Calculated properties

Within PBE, PbSi<sub>2</sub>Ge<sub>3</sub> [I-4m2, tetragonal] is found to have a formation energy of 0.17 eV per atom.
Within PBEsol, a (001)-oriented orthorhombic PdSi surface (film 15.4 angstroms in thickness) (remark: doubtful: it includes the strain energy of another functional's geometry) is found to have an E<sub>surf</sub> of 1.79 J/m2.
Within PBEsol, the (11-20) surface of AgAl6 [R-3] (7.5 Å film) is found to have an E<sub>surf</sub> of 1.06 J/m2.
Zr<sub>Ta</sub> in TaSiAs [P4/nmm, tetragonal] (12.5% Zr doping) was studied in r2SCAN, where its unit-cell parameter a equals 3.513 Å, its unit-cell edge length c equals 7.934 Å, its average distance from the dopant site to its 9 nearest neighbors equals 2.738 Å and its change in average atomic volume equals 1.419 %.
PdPtSn<sub>8</sub> [C222, orthorhombic] was studied in PBE (remark: doubtful: it includes the strain energy of another functional's geometry), where its formation energy equals -0.25 eV per atom.
Within r2SCAN+rVV10+SOC, La<sub>Ba</sub> in BaSrIn<sub>2</sub>O<sub>5</sub> [Cc, monoclinic] (substituted fraction x = 1/4) (remark: doubtful: it includes the strain energy of another functional's geometry) is found to have a substitution energy of -0.81 eV.
a (11-20)-oriented Sr<sub>2</sub>NF surface [R-3m, rhombohedral] (film 5.7 angstroms in thickness) was studied in PBE+D3(BJ) (remark: doubtful: it includes the strain energy of another functional's geometry), where its E<sub>surf</sub> equals 1.25 J/m2.
Measurements on InAs0.50Sb0.50 (alloy, zinc blende, F-43m) find a band gap of 0.11 eV (film, 5 K, magneto-infrared transmission). a (11-20)-oriented CuPt-ordered In<sub>2</sub>AsSb surface (film 8.9 angstroms in thickness) was studied in PBEsol, where its computed band gap equals 0.72 eV.
Within r2SCAN, a sheet of ScGeBiTe4 is found to have a unit-cell parameter a of 4.268 Å and a thickness d from the bottommost to the topmost atom of 10.66 Å.
Ca<sub>3</sub>Al<sub>2</sub>Ge<sub>2</sub> [Immm, orthorhombic] was studied in PBE, where its density of states within about 0.4 eV of the Fermi energy equals 0.320 states/eV per atom.
Within PBE0@PBE, an isolated sheet of Sb<sub>4</sub>SeTe<sub>5</sub> [Cm, monoclinic] (1 ML) (remark: doubtful) is found to have an E<sub>vac</sub> − E<sub>VBM</sub> of 5.54 eV.
Within BLYP, Cd6SeSTe4 [P3] is found to have a mixing enthalpy with respect to P31m Cd<sub>3</sub>SeTe<sub>2</sub> and P31m Cd<sub>3</sub>STe<sub>2</sub> of -0.412 meV per atom.